Simulation summary

PBEsol predicts that Be$_2$C [Fm$\bar{3}$m] (-2.25% uniaxial deformation along [111], cell otherwise fixed) has a hole effective mass (harmonic mean over directions) of 0.295 m_0, an energy relative to the unstrained structure of 5.517 meV atom⁻¹ and a uniaxial stress (+ tensile, − compressive) of -12.02 GPa.
PBE predicts that C$_2$GaNb [P6$_3$mc] (remark: doubtful: the gap is so narrow that the bands may be inverted) has a hole effective mass (harmonic mean over directions) of 0.670 m_0.
LDA predicts that KBaZrNbO6 [F-43m] (+1.6% biaxial strain in the (001) plane, other dimensions held) has a hole effective mass (harmonic mean over directions) of 1.355 m_0, an energy relative to the unstrained structure of 9.670 meV atom⁻¹ and an avg. in-plane stress (+ = tension) of 7.009 GPa.
r²SCAN gives Mg3Cd3SeTe5 [P3m1] (+3.6% biaxial strain in the (10-10) plane) a hole effective mass (harmonic mean over directions) of 0.362 m_0, an energy relative to the unstrained structure of 15.80 meV atom⁻¹ and an avg. in-plane stress (+ = tension) of 2.148 GPa.
LDA predicts that LaMgMoO$_6$Rb [F$\bar{4}$3m] (remark: doubtful) has a hole effective mass (harmonic mean over directions) of 1.599 m_0.
PBE+D3 gives S$_5$SeSn$_3$ [Cm] a hole effective mass (harmonic mean over directions) of 0.769 m_0.
LDA gives ordered Ba$_{0.5}$Sr$_{0.5}$ZrO$_3$ [Amm2] (+1% uniaxial deformation along [001], cell otherwise fixed) a hole effective mass (harmonic mean over directions) of 1.320 m_0.
PBEsol gives ordered Ga$_{0.5}$Al$_{0.5}$N [P$\bar{6}$m2] a hole effective mass (harmonic mean over directions) of 0.450 m_0.
PW91 gives Cd7ZnSe8 [P3m1] a hole effective mass (harmonic mean over directions) of 0.217 m_0.
PBEsol predicts that ordered Cd$_{0.25}$Zn$_{0.75}$S [P$\bar{4}$3m] has a hole effective mass (harmonic mean over directions) of 0.355 m_0, a polycrystalline shear modulus in the Voigt-Reuss-Hill approximation of 28.95 GPa, an E$_{VRH}$ of 76.83 GPa, an elastic tensor component C$_{11}$ of 98.12 GPa and an elastic tensor component C$_{12}$ of 62.02 GPa.
PBEsol gives HILi$_6$S$_2$ [C2] ((001) biaxial strain, ε$_∥$ = +3%, ε$_⊥$ = 0) a hole effective mass (harmonic mean over directions) of 1.159 m_0 and an avg. in-plane stress (+ = tension) of 1.844 GPa.
PBE+D3 gives ordered Sn$_{0.25}$Ge$_{0.25}$Si$_{0.5}$O$_2$ [P3] a hole effective mass (harmonic mean over directions) of 2.338 m_0.
rev-vdW-DF2 predicts that Ge$_2$SbScTe$_5$ [P3m1] ((0001)-plane biaxial strain: +1.5%) has a hole effective mass (harmonic mean over directions) of 0.128 m_0, an energy relative to the unstrained structure of 3.064 meV atom⁻¹ and an avg. in-plane stress (+ = tension) of 1.140 GPa.
PBE+D4 predicts that cinnabar-type HgSe [P3221] (on the lattice of HgS) has a hole effective mass (harmonic mean over directions) of 0.583 m_0. Experiment gives unstrained HgSe (zinc blende, F-43m) a hole mass of 0.78 m_e.
rev-vdW-DF2 predicts that MgO$_2$Sn [P4mm] has a hole effective mass (harmonic mean over directions) of 1.719 m_0.
LAK gives Mg$_4$O$_8$SnZr [P2/m] ((001)-plane biaxial strain: +1.5%) (remark: doubtful) a hole effective mass (harmonic mean over directions) of 1.586 m_0.
PBE predicts that Ti2N2O [Cmc21] (+0.5% uniaxial strain along [100]) (remark: doubtful) has a hole effective mass (harmonic mean over directions) of 2.021 m_0.
PBEsol predicts that MgO$_7$Si$_2$Sn [C2] (remark: doubtful) has a hole effective mass (harmonic mean over directions) of 2.327 m_0.
LAK predicts that O$_6$Pb$_2$SnTi [P4mm] has a hole effective mass (harmonic mean over directions) of 0.685 m_0 and a relative energy vs. the P4/mmm polymorph of -27.97 meV atom⁻¹.
PBE+D3(BJ) predicts that Cl$_4$Ti [P2/c] (in the HfCl$_4$ lattice) (remark: doubtful) has a hole effective mass (harmonic mean over directions) of 3.181 m_0.
PBEsol predicts that ordered In$_{0.5}$Al$_{1.5}$O$_3$ [R3] has a hole effective mass (harmonic mean over directions) of 2.059 m_0, a polycrystalline shear modulus in the Voigt-Reuss-Hill approximation of 116.6 GPa, an E$_{VRH}$ of 296.0 GPa, an elastic tensor component C$_{11}$ of 407.7 GPa and an elastic tensor component C$_{12}$ of 160.4 GPa.
LDA gives ordered Ge$_{0.5}$Si$_{0.5}$C [P$\bar{4}$m2] ((001)-plane biaxial strain: -0.75%) a hole effective mass (harmonic mean over directions) of 0.426 m_0, an energy relative to the unstrained structure of 1.681 meV atom⁻¹ and an avg. in-plane stress (+ = tension) of -3.104 GPa.
PW91 predicts that AgBr$_2$HMg [P2/m] (remark: doubtful) has a hole effective mass (harmonic mean over directions) of 0.902 m_0.
r²SCAN predicts that ilmenite-type GeMnO$_3$ has a hole effective mass (harmonic mean over directions) of 2.507 m_0 and a maximum spin magnetic moment on a single atom of 4.502 μ_B. In the lab, it shows an ordered moment of 4.6 μB (for Mn, 4.2 K, time-of-flight neutron powder diffraction).
PBE predicts that GeK$_2$Li$_2$Se$_4$ [Fddd] has a hole effective mass (harmonic mean over directions) of 1.099 m_0, a polycrystalline shear modulus in the Voigt-Reuss-Hill approximation of 9.72 GPa, an E$_{VRH}$ of 25.62 GPa, a Poisson's ratio (Hill) of 0.317 and a v$_L$ (polycrystal) of 3.353 km/s.
PBE predicts that O$_2$Si [C2/c] ((010)-plane biaxial strain: +1.6%) (remark: doubtful) has a hole effective mass (harmonic mean over directions) of 2.359 m_0.
PBEsol predicts that CsCu2Br3 [Cmcm] (on the lattice of CsCu2I3) has a hole effective mass (harmonic mean over directions) of 2.047 m_0.
optB88-vdW predicts that defect chalcopyrite ZnGa2Se4 [I-4] (+0.75% shear strain between [110] and [001]) has a hole effective mass (harmonic mean over directions) of 0.275 m_0, an energy relative to the unstrained structure of 0.181 meV atom⁻¹ and a stress in shear of 0.288 GPa.
PBE gives AlGa$_5$N$_6$ [Cm] ((001)-plane biaxial strain: +1.2%) a hole effective mass (harmonic mean over directions) of 0.439 m_0, an energy relative to the unstrained structure of 4.146 meV atom⁻¹ and an avg. in-plane stress (+ = tension) of 4.683 GPa.
PBEsol gives a nanosheet of GaTe a hole effective mass (harmonic mean over directions) of 2.220 m_0.
PW91 predicts that rutile O$_2$Ti [P4$_2$/mnm] has a hole effective mass (harmonic mean over directions) of 3.563 m_0. Experimentally, O2Ti (anatase, I41/amd) has a hole mass of 0.8 m_e (298 K).
PBEsol gives ordered Ga$_{0.25}$Al$_{0.75}$As$_{0.25}$Sb$_{0.75}$ [Cm] a hole effective mass (harmonic mean over directions) of 0.127 m_0.